First-principles data

compound	symmetry	method	volume [Å³ per atom]	measured
In2BaP2	No. 12	DFT (r2SCAN)	28.1	In2BaP2 (P21/m): volume = 26.92 Å³/atom (90 K, diffraction)
Sc5S2	No. 15	DFT (r2SCAN)	20.3	-
SnIrZr	No. 62	DFT (r2SCAN)	19.7	SnIrZr (P-62m): volume = 18.88 Å³/atom (diffraction)
Au3Ag3Ti4	No. 65	DFT (PBEsol)	16.5	-
Rh3Ti	No. 194	DFT (PBEsol)	13.8	Rh3Ti (Pm-3m): volume = 13.96 Å³/atom (diffraction)
In2CuAgNi2	No. 156	DFT (r2SCAN)	15.1	-
Ru5FeTi3Si3	No. 44	rev-vdW-DF2	13.0	-
InAgCu2P2O8	No. 12	hybrid DFT (HSE06)	12.4	-
Au2CaSiSe4	No. 23	PBEsol+D3(BJ)	23.0	-
TiNi6Al	P4/mmm	DFT (r2SCAN)	11.1	-
InMgSr3	No. 63	DFT (r2SCAN)	38.8	-
FeNi	No. 141	DFT (PBEsol)	10.8	FeNi (P4/mmm): volume = 11.49 Å³/atom (diffraction)
Ru3Al2Ge	P2/m	DFT (r2SCAN)	13.3	-
SnAu2Sb	No. 160	MACE-MPA-0 (machine-learned potential)	24.5	-
HgCd5S2Se4	No. 1	DFT (PBEsol)	27.2	-
V2ScLaO8	No. 119	DFT (PBEsol)	13.3	-
cadmium silicon phosphide chalcopyrite	-	SevenNet-0 (machine-learned potential)	21.7	-
PdLa	No. 11	hybrid DFT (HSE06)	25.8	-
SnInLa3CaGe4	No. 6	BEEF-vdW	26.7	-
LaRhPdP2	P4/nmm	r2SCAN+SOC	17.5	-
BiMg8	No. 139	r2SCAN+D3(BJ)	22.8	-
PtCo4Ir	No. 5	DFT (PBEsol)	12.0	-
Sr2CdO3	P-3m1	r2SCAN+rVV10	15.4	-
Ag2Pd	No. 139	SCAN+rVV10	16.0	-
GaAlLi2Te4	No. 82	DFT (PBEsol)	29.5	-
CdZn4SSe4	I-4m2	hybrid DFT (HSE06)	23.6	-
Pt2AlIn2	Cm	DFT (r2SCAN)	18.9	-
In2Cu6Au	No. 12	DFT (r2SCAN)	14.3	-
ScYSb2	No. 164	DFT (r2SCAN)	28.3	-
Ga2Ni4Zr3HfSb2	No. 5	SevenNet-l3i5 (machine-learned potential)	18.6	-
tantalum triselenide	No. 11	r2SCAN+D3(BJ)	21.8	-
InPbCsBr4Cl2	No. 5	SevenNet-l3i5 (machine-learned potential)	42.5	-